Simulation summary

| crystal | space group | case | theory | remark | result | experiment |
|---|---|---|---|---|---|---|
| In$_{2}$NP | P3m1, no. 156 | - | DFT-r2SCAN | - | a-axis length 3.848 angstrom; length of lattice vector c 25.39 angstrom | - |
| HfSiS | P4/nmm | - | DFT-r2SCAN | - | a-axis length 3.518 angstrom; length of lattice vector c 8.026 angstrom | a = 3.52, c = 8 Å (tetragonal PbFCl type) |
| MgGeP2 | I-42d | Ag substituting for Mg, 25% Ag | DFT-r2SCAN | - | a-axis length 5.794 angstrom; length of lattice vector c 10.39 angstrom; mean dopant-site bond length (CN = 4) 2.494 angstrom; volume change per atom -1.131 % | - |
| Ti$_{5}$Te$_{4}$ | I4/m, no. 87 | - | DFT-PBEsol | - | a-axis length 10.08 angstrom; length of lattice vector c 3.658 angstrom; density ρ 6.694 g/cm^3; mean nearest-neighbor separation 2.767 angstrom; mean separation ⟨d⟩ between titanium and its 7 closest neighbors 2.820 angstrom | a = 10.164, c = 3.772 Å (diffraction) |
| Ba$_{2}$CuSi$_{2}$O$_{7}$ | P-42$_{1}$m, no. 113 | - | DFT-r2SCAN | - | a-axis length 8.331 angstrom; length of lattice vector c 5.281 angstrom | a = 8.284, c = 5.313 Å (diffraction) |
| ilmenite-type cadmium metastannate | - | Lu dopant on a Cd site, 1/8 substitution | DFT-r2SCAN | - | a-axis length 5.496 angstrom; length of lattice vector c 15.04 angstrom; mean dopant-site bond length (CN = 6) 2.261 angstrom; volume change per atom 0.887 % | - |
| Ba$_{3}$Dy$_{2}$O$_{5}$Cl$_{2}$ | Fmmm, no. 69 | Sr dopant on a Dy site, 1/4 substitution | DFT-PBEsol | - | a-axis length 6.232 angstrom; b-axis length 6.230 angstrom; length of lattice vector c 24.77 angstrom; mean dopant-site bond length (CN = 5) 2.328 angstrom; volume change per atom 1.503 % | - |
| AuCu$_{4}$Sn | F-43m, no. 216 | Ga dopant on a Sn site, 1/4 substitution | DFT-r2SCAN | - | a-axis length 6.942 angstrom; mean dopant-site bond length (CN = 16) 2.872 angstrom; volume change per atom -1.378 % | - |
| Cu$_{6}$Zn$_{6}$In | C2/m, no. 12 | - | DFT-r2SCAN | - | a-axis length 9.749 angstrom; b-axis length 8.540 angstrom; length of lattice vector c 4.929 angstrom | - |
| TiMoSn | I4/mmm, no. 139 | - | DFT-r2SCAN | - | a-axis length 3.168 angstrom; length of lattice vector c 22.76 angstrom; density ρ 7.635 g/cm^3; mean nearest-neighbor separation 2.779 angstrom; minimum nearest-neighbour distance 2.689 angstrom | - |
| AgTeO$_{3}$ | P2$_{1}$/m, no. 11 | Zn dopant on an Ag site (3-fold site), 12.5% Zn substitution | DFT-r2SCAN | - | a-axis length 5.480 angstrom; b-axis length 7.477 angstrom; length of lattice vector c 6.896 angstrom; mean dopant-site bond length (CN = 3) 1.940 angstrom; volume change per atom 1.033 % | - |
| Sr$_{2}$AgCu$_{3}$Sb$_{4}$ | C222, no. 21 | Ba dopant on a Sr site, 1/6 substitution | DFT-PBEsol | - | a-axis length 6.484 angstrom; b-axis length 6.494 angstrom; length of lattice vector c 10.79 angstrom; mean dopant-site bond length (CN = 16) 3.531 angstrom; volume change per atom 0.717 % | - |
| Nb$_{3}$AlC$_{2}$N$_{2}$ | P3m1, no. 156 | - | DFT-r2SCAN | - | a-axis length 3.264 angstrom; length of lattice vector c 11.26 angstrom | - |
| HgGa$_{4}$As$_{4}$Se | R3m, no. 160 | - | DFT-r2SCAN | - | a-axis length 4.047 angstrom; length of lattice vector c 50.52 angstrom | - |
| TaWN | P3m1, no. 156 | - | DFT-r2SCAN | - | a-axis length 3.032 angstrom; length of lattice vector c 4.831 angstrom | - |
| AgBi$_{2}$Se$_{3}$Cl | P2$_{1}$/m, no. 11 | I dopant on a Cl site, 1/4 substitution | DFT-r2SCAN | - | a-axis length 8.214 angstrom; b-axis length 4.148 angstrom; length of lattice vector c 11.30 angstrom; mean dopant-site bond length (CN = 2) 3.234 angstrom; volume change per atom 2.785 % | - |
| Co$_{4}$NiCu$_{2}$ | R3m, no. 160 | Ir dopant on a Co site (next to 6 Co, 3 Cu and 3 Ni), 6.25% Ir substitution | DFT-r2SCAN | - | a-axis length 2.484 angstrom; length of lattice vector c 43.70 angstrom; mean dopant-site bond length (CN = 12) 2.527 angstrom; volume change per atom 1.573 % | - |
| TiNb$_{3}$Co$_{8}$ | P3m1, no. 156 | Zr dopant on a Nb site (next to 12 Co and 4 Nb), 1/9 substitution | DFT-r2SCAN | doubtful | a-axis length 4.793 angstrom; length of lattice vector c 7.795 angstrom; mean dopant-site bond length (CN = 16) 2.863 angstrom; volume change per atom 0.493 % | - |
| HgZn$_{2}$S$_{2}$Se | P3m1, no. 156 | - | DFT-HSE06 | - | a-axis length 4.012 angstrom; length of lattice vector c 9.883 angstrom; density ρ 5.720 g/cm^3; mean nearest-neighbor separation 2.416 angstrom; minimum nearest-neighbour distance 2.333 angstrom | - |
| Sn$_{5}$Ge$_{5}$Si$_{2}$ | P3m1, no. 156 | Sb dopant on a Ge site (site 1 of 5), 1/15 substitution | DFT-r2SCAN | - | a-axis length 4.250 angstrom; length of lattice vector c 21.23 angstrom; mean dopant-site bond length (CN = 4) 2.829 angstrom; volume change per atom 1.550 % | - |
| CdZnSnSe4 | I-4 | - | DFT-r2SCAN | - | a-axis length 5.841 angstrom; length of lattice vector c 11.28 angstrom | - |
| W4Ni3 | Cm | - | DFT-r2SCAN | - | a-axis length 11.74 angstrom; b-axis length 2.643 angstrom; length of lattice vector c 6.659 angstrom; density ρ 15.72 g/cm^3; mean nearest-neighbor separation 2.586 angstrom; ∠(a, c) of the conventional cell 111.2 deg | - |
| MgYPd | P-62m, no. 189 | Mn dopant on a Mg site, 1/9 substitution | DFT-r2SCAN | - | a-axis length 7.431 angstrom; length of lattice vector c 4.049 angstrom; mean dopant-site bond length (CN = 12) 3.085 angstrom; volume change per atom -0.578 % | - |
| In2Ga2PSb3 | R-3m | - | DFT-r2SCAN | - | a-axis length 4.007 angstrom; length of lattice vector c 41.49 angstrom | - |
| Sc$_{6}$Ru$_{5}$Sn | C2/m, no. 12 | - | DFT-r2SCAN | - | a-axis length 8.033 angstrom; b-axis length 13.64 angstrom; length of lattice vector c 4.565 angstrom | - |
| Au$_{2}$Ag$_{3}$Zn$_{6}$ | C2/m, no. 12 | - | DFT-r2SCAN | - | a-axis length 12.70 angstrom; b-axis length 2.827 angstrom; length of lattice vector c 10.24 angstrom; density ρ 10.16 g/cm^3; mean nearest-neighbor separation 2.626 angstrom; ∠(a, c) of the conventional cell 99.64 deg | - |
| In$_{2}$AlAsSb$_{2}$ | F222, no. 22 | - | DFT-r2SCAN | - | a-axis length 3.179 angstrom; b-axis length 7.816 angstrom; length of lattice vector c 23.79 angstrom; density ρ 6.461 g/cm^3; mean nearest-neighbor separation 2.802 angstrom; mean separation ⟨d⟩ between aluminum and its 6 closest neighbors 2.922 angstrom | - |
| HfFeB4 | Cmmm | - | DFT-r2SCAN | - | a-axis length 7.069 angstrom; b-axis length 9.021 angstrom; length of lattice vector c 3.219 angstrom | - |
| K2AuAgO4 | Pm | - | DFT-HSE06 | - | a-axis length 5.921 angstrom; b-axis length 4.368 angstrom; length of lattice vector c 12.06 angstrom | - |
| Mn$_{2}$TiCrTe$_{6}$ | R3, no. 146 | Bi dopant on a Mn site (next to 6 Te and 1 Ti), 1/8 substitution | DFT-PBEsol | - | a-axis length 6.883 angstrom; length of lattice vector c 17.80 angstrom; mean dopant-site bond length (CN = 7) 3.054 angstrom; volume change per atom 4.880 % | - |
| YLuS$_{3}$ | Cmcm, no. 63 | - | DFT-r2SCAN | - | a-axis length 3.772 angstrom; b-axis length 12.42 angstrom; length of lattice vector c 9.408 angstrom; density ρ 5.427 g/cm^3; mean nearest-neighbor separation 2.659 angstrom; mean separation ⟨d⟩ between lutetium and its 6 closest neighbors 2.658 angstrom | - |
| Cu$_{3}$SbSe$_{4}$ | I-42m, no. 121 | Si dopant on a Cu site (site 2 of 2), 1/24 substitution | DFT-r2SCAN | - | a-axis length 5.669 angstrom; length of lattice vector c 11.39 angstrom; mean dopant-site bond length (CN = 4) 2.299 angstrom; volume change per atom 1.095 % | - |